First-principles data

At the r2SCAN level, Mn<sub>4</sub>Co<sub>11</sub>Ge<sub>5</sub> [R-3m] shows a max. atomic moment of 3.29 μ_B, a μ_0M_s of 1.31 T, an abs((N_↑ − N_↓)/(N_↑ + N_↓)) at E<sub>F</sub> of 26 % and an energy change from FM to the most stable non-FM ordering of 27 meV per magnetic atom.
At the r2SCAN+rVV10 level, Cs<sub>3</sub>BaBr<sub>5</sub> [C2/c] shows a ΔH<sub>f</sub> of -2.17 eV atom⁻¹.
At the r2SCAN+rVV10 level, LiTeO<sub>2</sub>Br [P2<sub>1</sub>/m] shows a total magnetic moment per atom of 0.00 Bohr magnetons per atom.
According to r2SCAN, Li<sub>2</sub>MgC [Fm-3m] has a ΔH<sub>f</sub> of 0.55 eV atom⁻¹.
At the r2SCAN level, V<sub>6</sub>RuOs [Pm-3] shows a volume per atom of 13.4 Å³/atom.
According to PBE, DyMg<sub>3</sub> [Fm-3m] (remark: 4f moments left out) has a total magnetic moment per atom of 0.00 Bohr magnetons per atom.
According to r2SCAN+U, NiMnOF<sub>2</sub> [P-1] has a volume per atom of 11.7 Å³/atom.
At the r2SCAN+rVV10 level, TlRe3Te4Cl2 [P-1] shows a ΔH<sub>f</sub> of -0.48 eV atom⁻¹.
At the r2SCAN level, SrNi<sub>3</sub>Ge<sub>2</sub> [P6<sub>3</sub>/mmc] shows a mass density of 6.83 g/cm3, an E<sub>coh</sub> of 4.37 eV atom⁻¹ and a DOS at E<sub>F</sub> of 0.43 per eV per atom.
According to r2SCAN, Mn5CoGa2 [P-4m2] has a max. atomic moment of 3.68 μ_B, a μ_0M_s of 0.17 T, an abs((N_↑ − N_↓)/(N_↑ + N_↓)) at E<sub>F</sub> of 7 % and an energy change from FM to the most stable non-FM ordering of -122 meV per magnetic atom.
At the r2SCAN level, LaRhIn<sub>2</sub> [Cmcm] shows a compression modulus of 81 GPa.
At the HSE06 level, TmBi2O4I [P4/mmm] (remark: 4f levels left out) shows a theoretical band gap of 2.31 eV.
At the r2SCAN level, potassium tetrafluoroaurate [I4/mcm] shows a volume per atom of 17.0 Å³/atom. Measurements on it find a volume of 17.01 Å³/atom (diffraction).
According to PBE, MnAg4 [P-3m1] has a ΔH<sub>f</sub> of 0.13 eV atom⁻¹.
According to an optimally tuned hybrid with spin-orbit coupling, BiMgTaO6 [P-421m] has a theoretical band gap of 2.22 eV.
According to r2SCAN linear response, lithium hexafluoroferrate [R-3] (transition: Curie) has a Weiss constant θ from linear-response J<sub>ij</sub> of -7 K.
At the r2SCAN+rVV10 level, V<sub>2</sub>SeBr<sub>2</sub> [P-3m1] shows a ΔH<sub>f</sub> of -1.14 eV atom⁻¹.
According to r2SCAN+rVV10, KLa2Ru2Cl2 [Amm2] has a total magnetic moment per atom of 0.00 Bohr magnetons per atom.
At the r2SCAN+rVV10 level, PbHg<sub>2</sub>Cl<sub>6</sub> [P-31m] shows an elastic shear modulus of 7 GPa and an E of 19 GPa.
According to r2SCAN, silver aluminum sulfide [P3m1] has a compression modulus of 84 GPa.
At the r2SCAN+rVV10 level, Mn2GeTe3 [Pmn21] shows a mass density of 5.44 g/cm3, a ΔE vs. competing phases of 26 meV per atom and an E<sub>coh</sub> of 3.46 eV atom⁻¹.
According to r2SCAN, Ga<sub>2</sub>HfSe<sub>4</sub> [P-3m1] has a volume per atom of 26.1 Å³/atom.
According to HSEsol, PbBrF [P4/nmm] has a theoretical band gap of 3.37 eV.
At the r2SCAN level, wurtzite-derived beryllium silicon nitride shows a mass density of 3.24 g/cm3 and an E<sub>coh</sub> of 5.91 eV atom⁻¹. As measured, it has a density of 3.24 g/cm³ (298 K, X-ray).
According to the learned potential PET-OMATPES, at its own relaxed structure and not DFT's, Ca<sub>2</sub>Ni<sub>3</sub>F<sub>12</sub> [R-3] has a volume after relaxation with a machine learning potential of 12.50 Å³/atom, a MLFF-predicted E<sub>form</sub> after MLFF relaxation of -2.792 eV atom⁻¹ and an energy relative to competing phases from a machine-learning potential at its own optimized geometries of 18 meV per atom.
According to r2SCAN, La<sub>8</sub>Te<sub>3</sub>I<sub>8</sub> [R-3m] has a volume per atom of 41.4 Å³/atom.
At the r2SCAN+rVV10 level, Fr<sub>2</sub>LiOs(CN)<sub>6</sub> [Fm-3m] shows a max. atomic moment of 0.41 μ_B, a μ_0M_s of 0.04 T and an energy change from FM to the most stable non-FM ordering of 12 meV per magnetic atom.
According to r2SCAN, Li<sub>2</sub>IrSn<sub>2</sub> [I4<sub>1</sub>/amd] has a ΔH<sub>f</sub> of -0.39 eV atom⁻¹.
At the r2SCAN level, Mn<sub>2</sub>FeZn [P4/nmm] shows a max. atomic moment of 3.71 μ_B, a μ_0M_s of 0.00 T, an abs((N_↑ − N_↓)/(N_↑ + N_↓)) at E<sub>F</sub> of 0.0 % and an energy change from FM to the most stable non-FM ordering of -79 meV per magnetic atom.
At the r2SCAN+D4 level, RhTeCl [Pmmn] shows a ΔH<sub>f</sub> of -0.64 eV atom⁻¹.
At the r2SCAN+U level, K<sub>2</sub>FeIO<sub>6</sub> [P-3m1] shows a volume per atom of 16.5 Å³/atom.
According to PBE, Y3Cu2 [P4/mbm] has a volume per atom of 23.6 Å³/atom.